Computed values

According to HISS, Sc4SeTe5 (R-3m) has a calculated minimum direct band gap of 2.012 eV. According to DD-r2SCANH, zinc-blende MgTe has a calculated minimum direct band gap of 3.934 eV. In the lab, it shows a band gap of 3.5 eV (quoted in the Experimental column of Table 1). At the HSE06 hybrid DFT level, Ag$_{2}$AlGaS$_{4}$ (No. 82) shows a calculated minimum direct band gap of 2.732 eV. At the HSE06 hybrid DFT level, MgZn$_{4}$Se$_{5}$ (No. 119) (-1.5% isotropic strain within the (001) plane) shows a calculated minimum direct band gap of 2.631 eV.